Calculated properties

* cubic GeSe: r2SCANh computed band gap 0.2 eV [measured: GeSe (Pnma): band gap 1.13 eV (single crystal, room-temperature absorption)]
* Cu16Mg7TiSn8Te32 (I-42m): HSE06 computed band gap 0.8 eV
* WN2 (P6_422): G0W0 with spin-orbit coupling computed band gap 1.6 eV
* ordered In0.5Ga0.5O (R-3m): HSE06 computed band gap 0.0 eV
* ScMoO4 (P-1): HSE06 computed band gap 1.9 eV
* CdGaSbTe (Pmn2_1): HSE06+D3 computed band gap 1.2 eV
* AgRh2S4 (Fd-3m): r2SCAN computed band gap 0.0 eV
* cubic LaAlO3 (Pm-3m): HSE06 computed band gap 4.9 eV [measured: LaAlO3 (R-3c): band gap 5.6 eV (single crystal, optical measurement)]